Simulation summary

ZnSnAsSb in R3m, No. 160, +2% strain applied along the [1-100] axis
functional: PBE
remark: doubtful
N(E) within ~0.2 eV of E_F: 0.046 states/eV per atom

TaHf4C2N3 in R-3m, No. 166, biaxially strained by +0.8% in the (0001) plane
functional: TPSS
N(E) within ~0.2 eV of E_F: 0.282 states/eV per atom

B2 AuCd in Pm-3m, No. 221
functional: PBE+D4
N(E) within ~0.2 eV of E_F: 0.248 states/eV per atom
average band velocity magnitude at E_F: 15.43 10⁵ m/s

Li4NbO4 in I4/m, No. 87, biaxially strained by +1% in the (001) plane
functional: PBEsol
N(E) within ~0.2 eV of E_F: 0.030 states/eV per atom
E_strain: 0.686 meV atom⁻¹
average in-plane stress (tensile positive): 1.391 GPa

CrMoC2 in P4/mmm, No. 123
functional: LAK
N(E) within ~0.2 eV of E_F: 0.334 states/eV per atom
average band velocity magnitude at E_F: 5.106 10⁵ m/s
near-E_F spin polarization: -13.94 %
highest spin magnetic moment among all atomic sites: 2.439 Bohr magnetons

B2 ruthenium monosilicide
functional: r²SCAN
N(E) within ~0.2 eV of E_F: 0.109 states/eV per atom
structural energy difference relative to the P213 form: 10.44 meV atom⁻¹

BiPd in P63/mmc
functional: PBE
N(E) within ~0.2 eV of E_F: 0.490 states/eV per atom

MoRu3 in P63/mmc, No. 194
functional: r²SCAN
N(E) within ~0.2 eV of E_F: 0.900 states/eV per atom

1T-NbSe2 in P-3m1
functional: r²SCAN
N(E) within ~0.2 eV of E_F: 0.617 states/eV per atom
average band velocity magnitude at E_F: 4.411 10⁵ m/s

TiNiAl2 in I4/mmm, No. 139
functional: PBEsol
N(E) within ~0.2 eV of E_F: 1.042 states/eV per atom
average band velocity magnitude at E_F: 2.043 10⁵ m/s
highest spin magnetic moment among all atomic sites: 0.015 Bohr magnetons

V2NbN3 in P-3m1
functional: PBEsol
N(E) within ~0.2 eV of E_F: 0.716 states/eV per atom

LiMgPdSn-type MnFeCoGe
functional: PBE
N(E) within ~0.2 eV of E_F: 0.599 states/eV per atom
average band velocity magnitude at E_F: 1.639 10⁵ m/s
near-E_F spin polarization: 90.70 %
highest spin magnetic moment among all atomic sites: 2.623 Bohr magnetons

3R-lithium titanium disulfide in R-3m, No. 166
functional: PW91
N(E) within ~0.2 eV of E_F: 0.603 states/eV per atom
average band velocity magnitude at E_F: 3.144 10⁵ m/s

O3-NaTiO2, fixed CuTiO2 cell
functional: r2SCAN+rVV10
N(E) within ~0.2 eV of E_F: 0.666 states/eV per atom
average band velocity magnitude at E_F: 2.283 10⁵ m/s

CoNi2Si6 in Immm, No. 71
functional: optB86b-vdW
N(E) within ~0.2 eV of E_F: 0.163 states/eV per atom

PdNiGaAg in Cm, No. 8
functional: LDA
N(E) within ~0.2 eV of E_F: 0.509 states/eV per atom
average band velocity magnitude at E_F: 5.150 10⁵ m/s

Ni2B in I4/mcm, -1% biaxial strain in the (110) plane
functional: PBE
N(E) within ~0.2 eV of E_F: 0.630 states/eV per atom
E_strain: 2.469 meV atom⁻¹
average in-plane stress (tensile positive): -4.534 GPa

Ta2CN in P3m1, No. 156, biaxially strained by -3% in the (0001) plane
functional: r2SCAN+D3(BJ)-ATM
N(E) within ~0.2 eV of E_F: 0.502 states/eV per atom
average band velocity magnitude at E_F: 3.995 10⁵ m/s
E_strain: 24.18 meV atom⁻¹
average in-plane stress (tensile positive): -10.17 GPa

L10 PtZn
functional: r²SCAN
N(E) within ~0.2 eV of E_F: 0.204 states/eV per atom
average band velocity magnitude at E_F: 12.28 10⁵ m/s

PtCuAl4 in Cmmm, at 9 GPa
functional: PBEsol
N(E) within ~0.2 eV of E_F: 0.322 states/eV per atom

LaH2 (lanthanum dihydride) in Fm-3m, No. 225, fixed LuH2 cell
functional: LDA
N(E) within ~0.2 eV of E_F: 0.215 states/eV per atom
average band velocity magnitude at E_F: 7.456 10⁵ m/s
stiffness matrix element C11: 153.0 GPa
stiffness matrix element C12: 203.3 GPa
stiffness matrix element C44: -10.41 GPa

Zn2SSe in P4/nmm, No. 129
functional: r²SCAN
N(E) within ~0.2 eV of E_F: 0.156 states/eV per atom

TiSeTe in P-3m1, No. 164, biaxially strained by +1% in the (0001) plane
functional: PBE+D3(BJ)
N(E) within ~0.2 eV of E_F: 0.451 states/eV per atom
E_strain: 1.072 meV atom⁻¹
average in-plane stress (tensile positive): 1.018 GPa

InCu3O2 in R-3m, No. 166, under 2.5 GPa pressure
functional: PBEsol
N(E) within ~0.2 eV of E_F: 0.096 states/eV per atom

AgGaOTe in R3m, No. 160
functional: PBEsol
N(E) within ~0.2 eV of E_F: 0.288 states/eV per atom

PbGe2C in P3m1, No. 156, biaxially strained by -1% in the (0001) plane
functional: rev-vdW-DF2
N(E) within ~0.2 eV of E_F: 0.454 states/eV per atom
average band velocity magnitude at E_F: 5.551 10⁵ m/s
average in-plane stress (tensile positive): -2.041 GPa

WVC2 in Pmm2, +1.2% shear strain between [001] and [100]
functional: PBEsol
N(E) within ~0.2 eV of E_F: 0.744 states/eV per atom
average band velocity magnitude at E_F: 2.947 10⁵ m/s
E_strain: 0.838 meV atom⁻¹
τ: 2.292 GPa

Ga3Al in P4/mmm
functional: PBE+SOC
N(E) within ~0.2 eV of E_F: 0.401 states/eV per atom

Co3Pd4Ni3 in Cm
functional: PBEsol
N(E) within ~0.2 eV of E_F: 1.183 states/eV per atom
near-E_F spin polarization: -75.29 %
highest spin magnetic moment among all atomic sites: 1.936 Bohr magnetons

cubic perovskite SrFeO3 in Pm-3m
functional: PW91
N(E) within ~0.2 eV of E_F: 0.209 states/eV per atom
near-E_F spin polarization: -25.13 %
highest spin magnetic moment among all atomic sites: 2.823 Bohr magnetons
experiment: ordered moment = 2.96 μB (for Fe, at 2 K, by neutron diffraction, on a single crystal)

RuNi2Sn in Fm-3m, No. 225
functional: PBE
N(E) within ~0.2 eV of E_F: 1.302 states/eV per atom
average band velocity magnitude at E_F: 1.539 10⁵ m/s

Na2GaBC2 in P-6m2
functional: PBEsol
N(E) within ~0.2 eV of E_F: 0.143 states/eV per atom